GGA-PBEsol gives tetragonal SrNb4O6 (P4/mmm) an energy of formation of -2.50 eV/atom.
r²SCAN gives a (331)-oriented cubic Sc2PdAg surface (Fm-3m) a work function of 3.41 eV.
When GaS (P63/mmc) is measured, the electronic permittivity is 5.3 (hexagonal, along c). r²SCAN gives β-GaS an electronic permittivity by r2SCAN of 5.93.
RPBE gives a (11-21)-oriented hexagonal TmAgSi surface (P-62m) an adsorption energy of N by RPBE of -1.02 eV.
GGA-PBEsol predicts that Hf2SnC MAX phase has an energy of formation of -0.84 eV/atom.
r²SCAN gives Zr36GaGe17N18 (P-6m2) a shear modulus of 83 GPa and a Young's modulus of 214 GPa.
r²SCAN+rVV10 predicts that monoclinic Au3In20NbSe32 (Cm) has a volume of 28.4 Å³/atom.
r²SCAN predicts that the (010) surface of Y15FeO16(O2)8 (Cm) has a surface energy of 1.27 J/m2.
r²SCAN gives calcium ferrite-type CaAl2O4 (Pnma) a calculated least direct gap of 5.47 eV.
r²SCAN+rVV10 gives ZnAlAsSe (R3m) a flatness of the equilibrium shape of 1, a mean surface energy of the equilibrium shape of 0.776 J/m² and a sphericity of the equilibrium shape of 0.90.
r²SCAN predicts that orthorhombic Sc4BSe3 (Cmmm) has a net moment of 0.00 μB/atom.
r²SCAN gives rhombohedral Fe14CoAl (R3m) a shear modulus of 76 GPa and a Young's modulus of 198 GPa.
r²SCAN+U predicts that a (120)-oriented triclinic V4O7 surface (P-1) has an adsorption energy of H2O on a metal or metalloid ion of -1.59 eV, an adsorption energy of NH3 on a metal or metalloid ion of -1.69 eV and an adsorption energy of H2O on a metal or metalloid ion less that of NH3 of 0.11 eV.
Experimentally, Al2Se3 (Cc) has a volume of 24.63 Å³/atom (diffraction). r²SCAN predicts that monoclinic Al2Se3 (Cc) has a volume of 25.4 Å³/atom.
r²SCAN predicts that a (012)-oriented orthorhombic Sc3Rh2Ga9 surface (Immm) has a surface energy of 1.22 J/m2.
r²SCAN gives a neutral Tl vacancy (V_Tl) in hexagonal Ho5Tl4 (P6_3/mcm) (Tl-rich conditions) a defect formation energy of 0.71 eV.
r²SCAN gives Sc2MgGa2 (P4/mbm) a mean energy of a set of vacancies of 1.65 eV.
r²SCAN+rVV10 predicts that KZnAs (P63/mmc) has an elongation of the equilibrium shape of 1, a flatness of the equilibrium shape of 1.09, a share of the equilibrium shape on its main form of face of 61 %, a mean surface energy of the equilibrium shape of 0.62 J/m², a formation energy of a 5 nm particle of -0.465 eV per atom and a sphericity of the equilibrium shape of 0.94.
r²SCAN predicts that a (110)-oriented monoclinic BeSnAsP surface (Cc) (remark: may be polar) has a surface energy of 0.98 J/m2.
a hybrid's calculation of manganese's light (HSE06 ΔSCF on r²SCAN+U's structure, scaled to measurement) predicts that monoclinic TlCa2Cl5 (P2_1/c) has an energy of Mn²⁺'s emission of 2.078 eV.
r²SCAN predicts that orthorhombic Li2BaTe2 (Pnma) has a calculated least direct gap of 2.14 eV.
r²SCAN+rVV10 predicts that orthorhombic BaLaAgSe3 (Cmcm) has a volume of 28.6 Å³/atom.
r²SCAN predicts that orthorhombic BaZnGeS4 (I222) has an electronic permittivity by r2SCAN of 4.63.
optB86b-vdW gives tetragonal K2HgO2 (I4/mmm) an energy of formation of -1.22 eV/atom.